Simulation summary

TeO2 in P-421m by r2SCAN -> frequency of the most intense Raman mode above 50 cm⁻¹ 674 cm-1, Raman scattering efficiency of the strongest peak above 50 cm⁻¹ 810.1 10⁻⁹ per cm and steradian, total Raman scattering efficiency above 50 cm⁻¹ (excluding LO modes) 1456.4 10⁻⁹ per cm and steradian, fraction of the total integrated Raman intensity in the strongest peak 56 %, ω_max(Γ) without LO-TO splitting 790 cm-1 [measured: TeO2 (P43212): highest zone-centre phonon = 786 cm⁻¹ (single crystal, 85 K, Raman scattering)]
tetragonal O4SiZr in I4_1/amd, tetragonal by r2SCAN (remark: with a line 80% as strong at 349 cm⁻¹) -> frequency of the most intense Raman mode above 50 cm⁻¹ 1024 cm-1
monoclinic BaDy2O12Pb3Ta2 in P2_1, monoclinic by r2SCAN -> frequency of the most intense Raman mode above 50 cm⁻¹ 59 cm-1, Raman scattering efficiency of the strongest peak above 50 cm⁻¹ 110.5 10⁻⁹ per cm and steradian, total Raman scattering efficiency above 50 cm⁻¹ (excluding LO modes) 1421.1 10⁻⁹ per cm and steradian, fraction of the total integrated Raman intensity in the strongest peak 8 %, ω_max(Γ) without LO-TO splitting 799 cm-1
orthorhombic CaFLaO4 in Pnma, orthorhombic by r2SCAN -> frequency of the most intense Raman mode above 50 cm⁻¹ 882 cm-1, Raman scattering efficiency of the strongest peak above 50 cm⁻¹ 131.1 10⁻⁹ per cm and steradian, total Raman scattering efficiency above 50 cm⁻¹ (excluding LO modes) 399.4 10⁻⁹ per cm and steradian, fraction of the total integrated Raman intensity in the strongest peak 33 %, ω_max(Γ) without LO-TO splitting 888 cm-1
NaZnBr3 in R-3 by r2SCAN -> frequency of the most intense Raman mode above 50 cm⁻¹ 164 cm-1, Raman scattering efficiency of the strongest peak above 50 cm⁻¹ 70.9 10⁻⁹ per cm and steradian, total Raman scattering efficiency above 50 cm⁻¹ (excluding LO modes) 196.7 10⁻⁹ per cm and steradian, fraction of the total integrated Raman intensity in the strongest peak 36 %, ω_max(Γ) without LO-TO splitting 180 cm-1